crystal; space group; system; functional; remark; calculated minimum direct energy gap [eV]; observed
Ga8TeSe7; P3m1; -0.8% biaxial strain in the (0001) plane; HSE06@PBE; -; 1.233; -
Hf3ZrO8; P1, triclinic; +1% biaxial strain in the (001) plane; PBE0@PBE; -; 7.071; -
CaPbTi2O6; P4mm, tetragonal; +1.5% uniaxial strain along [110]; GGA-PBE; -; 2.349; -
HfZr2SiO8; P-42m, tetragonal; at 7.5 GPa; HSE06@PBE; -; 6.066; -
h-tungsten trioxide; P6/mmm, hexagonal; at 8 GPa; HSE06@PBE; -; 3.047; WO3 (P21/c) at ambient pressure: smallest direct gap 3.5 eV (direct optical gap, photoelectrochemical)
Mg4CdZnO6; P2/m, monoclinic; -; DFT-LDA; -; 2.465; -
Se; P3121; -; HSE; -; 1.151; smallest direct gap 1.95 eV (at an unstated temperature)
PbSnSeTe; R3m; -; GW (G0W0@PBE); -; 0.189; -
wurtzite gallium phosphide; -; +1% biaxial strain in the (10-10) plane; HSE06@PBE; -; 2.134; GaP (P63mc): band gap 2.19 eV (nanostructure, film, 10 K, photoluminescence excitation)
Pb2HfTiO6; Pmm2, orthorhombic; -1.6% biaxial strain in the (001) plane; r2SCANh; doubtful: the k-points may have missed a band edge, or a crossing of bands; 3.548; -
Al8Te4Se3S; P3m1, trigonal; -3.6% biaxial strain in the (0001) plane, other dimensions held; HSE06@PBE; -; 2.084; -
barium orthoplumbate; Pbam, orthorhombic; -; SCAN; -; 1.938; -